DFT results

NaFe2O3 in P-3m1, no. 164, uniaxial strain ∥ [1-100]: +1.5%; PBE (remark: not the ground state); lattice parameter a: 3.099 Å; lattice parameter c: 7.866 Å; D_calc: 4.685 g/cm^3; average nearest-neighbor distance: 2.133 Å; shortest Na nearest-neighbour distance: 2.401 Å; maximum distance from Na to its first-shell neighbors: 2.417 Å; vs observed: unstrained NaFe2O3 (P-3m1): a = 3.047, c = 7.778 Å (diffraction)